Simulation summary

crystal & space group & case & theory & remark & result & experimental value \\
\hline
Sc3TaO7 & C2221 & - & PBEsol & - & theoretical bandgap 3.38 eV & - \\
YTiO3 & Pm-3m, cubic & - & PBEsol & - & density 5.411 g cm⁻³; nearest-neighbor distance averaged over all atoms 2.080 angstrom; cell parameter a 3.842 angstrom; average distance from the Y site to its 12 nearest neighbors 2.716 angstrom & - \\
Fe2NiCu & Cm & - & PBEsol & - & V/N 11.1 Å3/atom & - \\
V3Co & Pm-3n, cubic & with the lattice vectors of V3Rh & optB86b-vdW & doubtful & average DOS within approximately ±0.2 eV of the Fermi level 0.887 states/eV per atom & - \\
ordered Sn0.5Ge0.5C4 & R3m, rhombohedral & - & SevenNet-0 (machine-learned potential) & - & K_0 265 GPa & - \\
ordered Hf0.5Ti0.5O2 & P21/m, monoclinic & under biaxial strain of +2.4% in the (010) plane & optB88-vdW & - & theoretical bandgap 3.19 eV & Hf0.5Ti0.5O2 (orthorhombic, Pbcn): optical gap 3.42 eV (film, annealed, indirect allowed transition, XPS Hf:Ti 0.38:0.62, optical absorption) \\
ordered Al0.25In0.75Bi & P-43m, cubic & - & SevenNet-l3i5 (machine-learned potential) & without LO-TO splitting & highest Γ-point phonon frequency 182 cm^-1 & - \\
CsMnI3 & P63/mmc, hexagonal & under biaxial strain of +1% in the (0001) plane & PBEsol & - & theoretical bandgap 1.77 eV & - \\
Mg14CuCoO16 & P4/mmm, tetragonal & - & HSE06 & - & net magnetization 0.12 μB per atom & - \\
BaSi2 & P6/mmm, hexagonal & - & PET-OMat-S (machine-learned potential) & - & V/N 25.4 Å3/atom & volume 26.87 Å³/atom (diffraction) \\
GaN & P63/mmc, hexagonal & - & LDA & - & average high-frequency dielectric constant 8.467; mean long-wavelength refractive index 2.910 & GaN (P63mc): electronic permittivity 5.5; GaN (wurtzite, P63mc): refractive index 2.4 (at 555 nm, 300 K) \\
Ti5SnAs6 & C2/m, monoclinic & - & r²SCAN & - & average DOS within approximately ±0.4 eV of the Fermi level 0.587 states/eV per atom & - \\
marcasite FeS2 & Pnnm, orthorhombic & under biaxial strain of +3% in the (001) plane & LDA & - & theoretical min. direct gap 0.940 eV & - \\
Sn3S4Se2 & - & atomically thin sheet, ε_biax = +1% in plane & HSE06@PBE & - & theoretical bandgap 1.81 eV & - \\
PbCdSe2 & R-3m, rhombohedral & under biaxial strain of -1.5% in the (0001) plane & r²SCAN & - & V/N 25.6 Å3/atom & - \\
ordered Hf0.5Zr0.5SSe & P1, triclinic & P1 ordering, 50% unlike pairs & r²SCAN & - & energy relative to the C2 ordering with 67% unlike pairs 0.387 meV per atom & - \\
ordered GaTe0.25Se0.75 & P-3m1, trigonal & P-3m1 ordering, 17% unlike pairs & LDA & - & theoretical min. direct gap 0.422 eV & - \\
MoGe2 & Pnma & - & PBE & - & cell parameter a 6.398 angstrom; unit-cell parameter b 3.475 angstrom; cell parameter along the c axis 8.635 angstrom; density 8.346 g cm⁻³; nearest-neighbor distance averaged over all atoms 2.606 angstrom & a = 6.343, b = 3.451, c = 8.582 Å (diffraction, on the paper's own axes); MoGe2 (β, MoSi2 type, I4/mmm): density 8.91 g/cm³ (X-ray) \\
TiO2 & Fd-3m & +1.2% biaxial strain in the (001) plane & LAK & - & strain energy per atom 1.566 meV per atom; average in-plane normal stress (+ tensile, − compressive) 0.892 GPa & - \\
MgCoSnO4 & Pnma & - & PBE+U & - & theoretical gap between occupied and unoccupied bands at the sampled k-points (may overestimate the band gap, reported as 0 below 0.1 eV) 0.86 eV & - \\
CdMn2Te3 & P-3m1, trigonal & - & RPBE & - & average DOS within approximately ±0.4 eV of the Fermi level 0.217 states/eV per atom; maximum site-projected spin moment 4.140 Bohr magnetons & - \\
HfSn2S3Se3 & - & atomically thin sheet & PBEsol & - & CBM effective mass 0.34 m_e & - \\
polar corundum GaFeO3 & - & - & PBEsol & not the ground state & formation enthalpy -1.51 eV/atom & - \\
AlVC2 & P3m1, trigonal & under biaxial strain of -2% in the (0001) plane & PBEsol & - & V/N 10.2 Å3/atom & - \\